Simulation summary

Formula & Space group & Case & Functional & Remark & Volume per atom [Å³/atom] & experimental value \\
\hline
CrAu$_5$ & Pmmm & - & r2SCAN & - & 17 & - \\
VPd & Pmma & -0.75% [100] uniaxial strain & HSE06 & - & 14 & - \\
calcium dioxide & Cmcm & -3% isotropic strain within the (001) plane & PET-OMat-S (machine-learned potential) & - & 14 & - \\
In5GaAs3PSb2 & P1 & -1.2% biaxial strain in the (010) plane & r2SCAN & - & 29 & - \\
Mg3ZnO4 & Cmmm & - & r2SCAN & - & 9 & - \\
Sc3GaO & Pm-3m & - & LAK & - & 17 & - \\
hafnium(IV) telluride & P6$_3$mc & at 1.5 GPa & r²SCAN+D3(BJ) & - & 30 & - \\
Ta$_4$NiPd$_5$ & Cmmm & - & HSE12 & - & 15 & - \\
TiCd2 & P4/nmm & - & PBEsol & - & 19 & - \\
In$_2$Al$_3$P$_5$ & I$\bar{4}$m2 & at 1 GPa & HSE06 & - & 22 & - \\
TaAu$_3$ & P$\bar{6}$m2 & - & BEEF-vdW & - & 18 & - \\
InGaAlAs$_3$ & Cm & - & AM05 & - & 25 & - \\
L12 PtNi3 & Pm-3m & +0.5% biaxial strain in the (001) plane & PBEsol & - & 12 & - \\
In$_3$Ga$_3$SeS$_2$Te$_3$ & P1 & - & r²SCAN+D3(BJ) & - & 29 & - \\
fluorite-type PtSn$_2$ & Fm$\bar{3}$m & +1.2% isotropic strain within the (110) plane & r2SCAN & - & 23 & unstrained PtSn2 (Fm-3m): volume 22.19 Å³/atom (diffraction) \\
BaSr2AlO & P4/mmm & - & PBEsol & - & 28 & - \\
Au$_4$Si & I$\bar{4}$2m & - & r2SCAN & - & 18 & - \\
sodium nitrite & Imm2 & - & r2SCAN & - & 13 & volume 13.92 Å³/atom (diffraction) \\
Mg$_3$AgCu$_2$ & P4/mmm & - & PBEsol & - & 16 & - \\
MoPt$_2$ & Fd$\bar{3}$m & - & EAM (force field) & - & 16 & MoPt2 (Immm): volume 14.77 Å³/atom (diffraction) \\
Zr$_2$InN & R$\bar{3}$m & - & MACE-MPA-0 (machine-learned potential) & - & 18 & - \\
tetragonal Sn$_2$Mn$_2$Y & I4/mmm, tetragonal & - & r2SCAN & not the ground state & 23 & - \\
zinc germanium dinitride & R$\bar{3}$m & -1% isotropic strain within the (10$\bar{1}$0) plane & r2SCAN & - & 9 & unstrained ZnGeN2 (Pna21): volume 11.40 Å³/atom (diffraction) \\
ScNi$_4$Cu & F$\bar{4}$3m & at 4 GPa & HISS & - & 12 & - \\
AgAlO2 & Pna21 & - & PBEsol & - & 13 & volume 12.73 Å³/atom (diffraction) \\
WNb$_4$ & P$\bar{1}$ & - & MACE-MPA-0 (machine-learned potential) & - & 18 & - \\
half-Heusler VCoGe & - & - & PET-OMAD-S (machine-learned potential) & - & 13 & - \\
InGa$_5$P$_6$ & Pmm2 & - & PBEsol & - & 21 & - \\
BaMn$_2$Bi$_2$ & I4/mmm & - & r2SCAN & - & 30 & - \\
Al$_4$Se$_3$S$_2$ & C2/m & - & LDA & - & 19 & - \\
CaSn$_2$Te$_3$ & P$\bar{3}$m1 & - & TM & - & 32 & - \\
SrMg$_3$Pd$_2$ & P6/mmm & - & rev-vdW-DF2 & - & 22 & - \\